DFT results

La3Cu4P4O2 in I4/mmm by DFT-r2SCAN (remark: doubtful) -> density of states within about 0.4 eV of the Fermi energy 0.240 states/eV per atom
Sc5Hf3N8 in R-3m, rhombohedral, substitutional As on the N site (AsN) (next to 3 Hf and 3 Sc), 1-in-16 replacement by DFT-PBEsol -> density of states within about 0.4 eV of the Fermi energy 0.213 states/eV per atom
tantalum (Ta) in Im-3m, cubic, (001) facet, film 11.5 angstroms in thickness by DFT-HSE06 -> calculated band gap E_g 0.0 eV [measured: bulk Ta (Im-3m): band gap = 0 eV (a metal, no gap)]
GeSiCSn in Pmm2, (100) surface, 12.6 Å film by DFT-PBEsol -> density of states within about 0.2 eV of the Fermi energy 0.140 states/eV per atom
RhPt3 in R-3m, (11-20) surface, 6.9 Å film by DFT-r2SCAN -> work function 4.9 eV
Hf2Zr3C5 in C2/m, (100) surface, 9.5 Å film by DFT-PBEsol -> density of states within about 0.2 eV of the Fermi energy 0.480 states/eV per atom
(10-10)-oriented LaScNiP2 surface in P63mc, hexagonal, film 3.5 angstroms in thickness by DFT-PBEsol -> electron affinity (EA) 2.7 eV
(100)-oriented PtTe5 surface in Cmmm, orthorhombic, film 6.2 angstroms in thickness by DFT-r2SCAN -> average nearest-neighbour interatomic distance 2.840 Å, slab thickness between the outermost nuclei 3.746 Å, minimum interatomic distance 2.545 Å
In3AlN3As in Pm, neutral In-on-As antisite, 32-atom cell, from the pure elements by DFT-HSE06 (remark: doubtful: it includes the strain energy of another functional's geometry) -> E_f -0.7 eV
NaBi2NbO6 in P21/c, monoclinic by DFT-HSE06 -> minimum interatomic distance 1.982 Å
Bi2Te2O in C2/m by r²SCAN+D3(BJ) -> calculated band gap E_g 0.7 eV
zinc-blende magnesium selenide by DFT (LDA) -> calculated band gap E_g 2.3 eV [measured: band gap = 4.05 eV (zinc blende, 300 K)]